Computed values

When hexagonal LaPdSb (lanthanum palladium antimonide) [P63/mmc] is calculated with r2SCAN+rVV10, the net moment is 0.00 μB per atom.
When monoclinic Ac3SnSe2 (actinium tin selenide) [C2/c] is calculated with r2SCAN+rVV10, the net moment is 0.00 μB per atom.
We ran HSEsol on tetragonal SrMg3Zn12Te16 (strontium magnesium zinc telluride) [I-4m2] and found that its net moment is 0.00 μB per atom.
When cubic Hf7MoO16 (hafnium molybdenum oxide) [Fm-3m] is calculated with r2SCAN0, the net moment is 0.00 μB per atom.
We ran r2SCAN on trigonal KIr2O6 (potassium iridium oxide) [P-31m] (remark: the magnetic order is undecided) and found that its net moment is 0.00 μB per atom.
When monoclinic lanthanum(III) tungstate (La2W3O12) [C2/c] is calculated with HSE06, the net moment is 0.00 μB per atom.
We ran r2SCAN+rVV10 on rhombohedral Hg4ZnSe5 (mercury zinc selenide) [R3m] and found that its net moment is 0.00 μB per atom.
We ran r2SCAN on MgCoSi2 [Cmcm] and found that its net moment is 0.00 μB per atom.
We ran r2SCAN on orthorhombic Sc2SeS2 [Fddd] and found that its net moment is 0.00 μB per atom.
We ran r2SCAN+rVV10 on orthorhombic CaB2C6 [Amm2] and found that its net moment is 0.00 μB per atom.
We ran r2SCAN+rVV10 on CuAu-ordered Ga2AsP and found that its net moment is 0.00 μB per atom.
When orthorhombic ScInS3 (scandium indium sulfide) [Cmc21] is calculated with HSE06+D3, the net moment is 0.00 μB per atom.
We ran r2SCAN+rVV10 on trigonal Pd2Bi3Se (palladium bismuth selenide) [P-3m1] and found that its net moment is 0.00 μB per atom.
We ran r2SCAN on orthorhombic Tm4PtGe3 (thulium platinum germanide) [Pmm2] (remark: 4f moments left out) and found that its net moment is 0.00 μB per atom.
We ran r2SCAN on Sc2Pd21P6 [Fm-3m] and found that its net moment is 0.00 μB per atom.
We ran r2SCAN+rVV10 on rhombohedral SrHfSb2 (strontium hafnium antimonide) [R-3m] and found that its net moment is 0.00 μB per atom.
When tetragonal LaZnGeO [P4/nmm] is calculated with r2SCAN, the net moment is 0.00 μB per atom.
When monoclinic Ra3V4O13 (radium vanadium oxide) [C2/c] is calculated with r2SCAN, the net moment is 0.00 μB per atom.
We ran r2SCAN on blue gold (AuIn2) and found that its net moment is 0.00 μB per atom.
We ran HSE06 on CsCuMgS2 [Cmme] and found that its net moment is 0.00 μB per atom.
We ran r2SCAN+rVV10 on orthorhombic Sr3Hg2Tl intermetallic [Cmmm] and found that its net moment is 0.00 μB per atom.
When monoclinic CaSe2O6 [P21/c] is calculated with HSE06, the net moment is 0.00 μB per atom.
We ran r2SCAN on orthorhombic NdRh3Si2 (neodymium rhodium silicide) [Imma] (remark: 4f moments left out) and found that its net moment is 0.00 μB per atom.
We ran r2SCAN on monoclinic Zr9O2N4 [C2/m] and found that its net moment is 0.00 μB per atom.
We ran rev-vdW-DF2 on alpha-aluminum(III) oxide and found that its net moment is 0.00 μB per atom.
We ran r2SCAN+rVV10 on monoclinic Tl2BiSbTe4 [P2/m] and found that its net moment is 0.00 μB per atom.
When Tl7AgTi8W8O40F8 [Cm] is calculated with r2SCANh, the net moment is 0.00 μB per atom.
Experiment gives Ho (P63/mmc) a saturation moment per atom of 10.34 μB (low-temperature saturation magnetization). When hcp holmium is calculated with r2SCAN (remark: 4f moments left out; the magnetic order is undecided), the net moment is 0.59 μB per atom.
We ran r2SCAN on orthorhombic Al16Ti7TaO40 (aluminum titanium tantalum oxide) [Fmm2] (remark: the magnetic order is undecided) and found that its net moment is 0.02 μB per atom.
When tetragonal MoPd7 intermetallic [I4/mmm] is calculated with r2SCAN (remark: the magnetic order is undecided), the net moment is 0.00 μB per atom.
We ran r2SCAN on hexagonal CaNi4B (calcium nickel boride) [P6/mmm] and found that its net moment is 0.00 μB per atom.
When orthorhombic Y3Ni4As4 (yttrium nickel arsenide) [Immm] is calculated with r2SCAN, the net moment is 0.00 μB per atom.